{"formula": "TiCrIr6", "sg": "#187", "xc": "DFT (r2SCAN)", "remark": "doubtful: a missing or small moment may come from starting with too little spin, or none", "density of states within about 0.4 eV of the Fermi level [states/eV per atom]": 0.563}
{"formula": "Mg2NiO3", "sg": "P-3m1", "case": "(11-20) surface, 4.5 Å film", "xc": "HISS", "remark": "doubtful: the run may have ended in a false, metastable or unconverged electronic or spin state", "net moment [μB/atom]": 0.22}
{"formula": "TiTeSe4O12", "sg": "P-1", "xc": "PBE0-1/3", "computed band gap [eV]": 4.41}
{"formula": "RuNi2Cu", "sg": "#123", "xc": "DFT (LDA)", "density of states within about 0.2 eV of the Fermi level [states/eV per atom]": 1.166, "mean Fermi velocity [10⁵ m/s]": 2.500, "shear modulus (Hill average) [GPa]": 118.4, "Young's modulus (Hill average) [GPa]": 309.0, "elastic constant C11 [GPa]": 425.2, "elastic constant C12 [GPa]": 165.2}
{"formula": "MgBe2Te3", "sg": "#9", "case": "B_{Be} defect (site 1 of 2), site fraction 1/12", "xc": "WC", "remark": "doubtful", "net spin moment of the cell [μB]": 0.141, "largest spin moment on one atom [μB]": 0.014}
{"formula": "SrCaAu2Ga2", "sg": "#164", "case": "(11-20) slab, 6.8 Å slab", "xc": "DFT-PBEsol", "density of states within about 0.2 eV of the Fermi level [states/eV per atom]": 0.835}
{"formula": "hcp Ru", "xc": "EAM (force field)", "volume [Å³/atom]": 13.6, "experiment": "volume = 13.55 Å³/atom (diffraction)"}
{"formula": "Ru2NiCuAl2", "sg": "#99", "xc": "DFT (LDA)", "density of states within about 0.4 eV of the Fermi level [states/eV per atom]": 0.911}
{"formula": "Pb4GeSe5", "sg": "#79", "case": "(110) slab, 13.4 Å slab", "xc": "DFT (r2SCAN)", "ionization energy [eV]": 4.56}
{"formula": "HfMn2O3", "sg": "#190", "xc": "PBEsol+DMFT", "largest lasting moment of a d shell in the paramagnet [μB]": 4.531, "largest instantaneous moment of a d shell [μB]": 4.585}
{"formula": "CdHg4ZnS6", "sg": "#8", "xc": "PET-OMat-S (machine-learned potential)", "lowest optical phonon at the zone centre (negative if imaginary) [cm⁻¹]": 26.36}
{"formula": "Ac4CoCl5", "sg": "#71", "case": "(100) slab, 8.0 Å slab", "xc": "DFT (r2SCAN)", "mean distance to the nearest neighbour [Å]": 2.860, "distance between the film's outermost nuclei [Å]": 6.678, "shortest distance between two atoms [Å]": 2.581}
{"formula": "SrRu2IrGa4", "sg": "#166", "case": "Ni_{Ir} defect, site fraction 1/4", "xc": "DFT (r2SCAN)", "density of states within about 0.4 eV of the Fermi level [states/eV per atom]": 0.482}
{"formula": "AgHg2AlTe4", "sg": "I-42m", "xc": "DFT (r2SCAN)", "bulk modulus [GPa]": 43}
{"formula": "La2Zn4GaAl3", "sg": "#115", "xc": "r2SCAN+SOC", "density of states within about 0.4 eV of the Fermi level [states/eV per atom]": 0.286}
{"formula": "cubic BAs", "case": "Cu-for-B substitution, 1 in every 27 substituted", "xc": "DFT (r2SCAN)", "computed widest gap near the Fermi level [eV]": 0.835, "computed gap between filled and empty levels [eV]": 0.000, "experiment": "undoped BAs (zincblende, F-43m): band gap = 1.83 eV (single crystal, UV-Vis transmission)"}
{"formula": "La2FeZnO6", "sg": "#148", "xc": "hybrid DFT (HSE06)", "largest spin moment on one atom [μB]": 3.707}
{"formula": "Pb3SnS4", "sg": "#12", "case": "(010) slab, 8.3 Å slab", "xc": "HSE03", "computed band gap [eV]": 1.59}
{"formula": "RuRh", "sg": "P-3m1", "xc": "r2SCAN+SOC", "density of states within about 0.2 eV of the Fermi level [states/eV per atom]": 0.996, "mean Fermi velocity [10⁵ m/s]": 4.602}
{"formula": "Ti2HgCl4", "sg": "#12", "case": "Br_{Cl} defect (site 2 of 2), dopant: Br, 25%", "xc": "rVV10", "computed gap between filled and empty levels [eV]": 0.157}
{"formula": "CsTlF2", "sg": "#12", "xc": "hybrid DFT (HSE06)", "computed smallest direct gap [eV]": 4.910}
{"formula": "ilmenite-type MgGeO3", "sg": "#148", "case": "Ru_{Ge} defect, dopant: Ru, 12.5%", "xc": "sX-LDA", "computed widest gap near the Fermi level [eV]": 2.435, "computed gap between filled and empty levels [eV]": 2.435, "net spin moment of the cell [μB]": 2, "largest spin moment on one atom [μB]": 1.800, "experiment": "undoped MgGeO3 (Pbca): optical gap = 5.68 eV (polycrystal, 295 K, diffuse reflectance)"}
{"formula": "Ta3Al", "case": "(010)-oriented slab, film thickness ~10 Å, plane indexed on the ordered lattice, Ga replacing the outermost Al atoms", "xc": "DFT-PBEsol", "mean distance to the nearest neighbour [Å]": 2.737, "height between the outermost atoms [Å]": 7.112, "distance from a replaced site to the nearest atom of the rest of the film [Å]": 2.795}
{"formula": "Ta3W3Mo", "sg": "Cm", "case": "neutral Ta vacancy (site 3 of 3), 28-atom cell", "xc": "DFT (r2SCAN)", "mean outward shift of the defect site's first shell of neighbours [Å]": -0.035, "largest shift of a host atom [Å]": 0.071}
{"formula": "La8As3Se5", "sg": "R-3m", "xc": "DFT (LDA)", "density of states within about 0.4 eV of the Fermi level [states/eV per atom]": 0.423}
{"formula": "TiTa2", "sg": "#139", "case": "(110) slab, 11.6 Å slab", "xc": "PBEsol+SOC", "surface energy [J/m2]": 2.36}
{"formula": "La2Ni2O5", "sg": "C2/c", "case": "P substituting for O (4-fold site), 1 in 20", "xc": "DFT (r2SCAN)", "lattice constant a [Å]": 8.738, "lattice constant b [Å]": 7.300, "lattice constant c [Å]": 7.371, "mean distance from the doped site to its 2 nearest neighbours [Å]": 2.081, "change in volume per atom [%]": 2.934}
{"formula": "MgS", "sg": "P42/mnm", "xc": "hybrid DFT (HSE06)", "bulk modulus [GPa]": 55, "experiment": "MgS (Fm-3m): bulk modulus = 78.9 GPa (powder, high-pressure equation of state)"}
{"formula": "BaScB2O6", "sg": "#148", "case": "Sc_{Ba}^{×} defect, 40 atoms per supercell", "xc": "hybrid DFT (HSE06)", "density of states within about 0.4 eV of the Fermi level [states/eV per atom]": 0.434}
{"formula": "NbRu2Fe", "sg": "#123", "case": "(110) slab, 4.4 Å slab", "xc": "PBEsol+DMFT", "largest lasting moment of a d shell in the paramagnet [μB]": 2.632, "largest instantaneous moment of a d shell [μB]": 2.845}
{"formula": "Nb2CrB2", "sg": "P4/mbm", "xc": "DFT (r2SCAN)", "density of states within about 0.4 eV of the Fermi level [states/eV per atom]": 0.321}
{"formula": "Cu2CdGeSSe3", "sg": "#8", "xc": "MACE-MPA-0+D3(BJ) (machine-learned potential)", "volume [Å³/atom]": 22.0}